As2 Hg1 K2 Zn1 in P-6m2 was studied in DFT-LDA, where its calculated band gap equals 0.0 eV.
Ga1 N3 Sc2 in I4/mmm was studied in DFT-LDA (remark: without LO-TO splitting), where its highest Γ-point phonon frequency equals 665 cm⁻¹.
Within DFT-LDA, Hf1 S4 Sn1 in Cm (remark: doubtful: it includes the strain energy of another functional's geometry) is found to have an E_f of -0.9 eV atom⁻¹.
Within optB88-vdW, Mo1 Re1 Se4 in P-6m2 (remark: doubtful: it includes the strain energy of another functional's geometry) is found to have an E_f of -0.4 eV atom⁻¹.
C1 N3 Ti4 in R-3m ((0001) in-plane biaxial strain of +1.5%) was studied in DFT (PBEsol), where its lattice constant a equals 3.033 Å, its unit cell dimension c equals 29.06 Å, its mass per unit volume equals 5.282 g/cm3, its average nearest-neighbour interatomic distance equals 2.123 Å, its min. N–1NN distance equals 2.119 Å and its maximum first-shell bond length around nitrogen equals 2.148 Å.
AlB3N3P in Cm was studied in PBE0@PBE, where its calculated band gap equals 2.9 eV.
Al1 Ga3 N4 in P-43m was studied in rSCAN, where its calculated minimum vertical band gap equals 2.819 eV. In experiments on Al1 Ga3 N4 (alloy, P63mc), the band gap is 3.95 eV (film, 106 nm, 300 K, spectroscopic ellipsometry).
Within DFT (PBEsol), Co1 Fe6 Pd1 in Amm2 (+0.75% shear, axes [100] and [010]) is found to have an average nearest-neighbour interatomic distance of 2.439 Å, a min. Pd–1NN distance of 2.477 Å and a maximum first-shell bond length around palladium of 2.885 Å.
As1 Ga1 In1 Sb1 in R3m ((0001) in-plane biaxial strain of +3%) was studied in DFT-LDA, where its density of states within about 0.2 eV of the Fermi energy equals 0.104 states/eV per atom, its E_strain equals 14.67 meV/atom and its direction-averaged in-plane stress σ_ip (positive for tension) equals 2.777 GPa.
beta-Sn in I41/amd (-2.4% uniaxial strain along [110], other dimensions held) was studied in DFT (PBE), where its average nearest-neighbour interatomic distance equals 3.040 Å, its min. Sn–1NN distance equals 3.040 Å and its maximum first-shell bond length around tin equals 3.228 Å.
Ag1 Au1 Br2 in P3m1 (at 1.5 GPa) was studied in PBE+D3(BJ), where its lattice constant a equals 4.131 Å, its unit cell dimension c equals 13.50 Å, its mass per unit volume equals 7.735 g/cm3, its average nearest-neighbour interatomic distance equals 2.730 Å, its min. Au–1NN distance equals 2.772 Å and its maximum first-shell bond length around gold equals 2.871 Å.
Within DFT (PBE), As2 Cu4 K1 in R-3m is found to have a volume per atom of 19 Å^3/atom.